DFT results

orthorhombic Mn-Pt-Zn compound MnPtZn2 (space group Pmmn, orthorhombic)
functional: r2SCAN
volume: 14.2 Å³ per atom

Bi2O2(SO4) (space group C2/c)
functional: r2SCAN
volume: 13.1 Å³ per atom

ZrTi5C6 (space group C2/m)
functional: r2SCAN
volume: 10.7 Å³ per atom

Ni2MnSe3 (space group P21/m)
functional: r²SCAN+rVV10
volume: 18.9 Å³ per atom

monoclinic MgP4 (magnesium phosphide) (space group P21/c, monoclinic)
functional: r2SCAN
volume: 19.7 Å³ per atom
measured: volume 19.46 Å³/atom (diffraction)

orthorhombic Li2CdSnS4 (lithium cadmium tin sulfide) (space group Pmn21, orthorhombic)
functional: r²SCAN+rVV10
volume: 22.4 Å³ per atom
measured: volume 22.48 Å³/atom (296 K, diffraction)

rhombohedral ordered Hg0.5Cd0.5Te (space group R3m, rhombohedral)
functional: r2SCAN
volume: 35.4 Å³ per atom

Y4PbS2 (space group Cmcm)
functional: r²SCAN+rVV10
volume: 25.0 Å³ per atom